MnTe (F-43m) (at 3 GPa) was studied in DFT (PBE), where its volume per atom equals 30 Å3/atom. When MnTe (P63/mmc) at ambient pressure is measured, the volume is 24.89 Å³/atom (diffraction).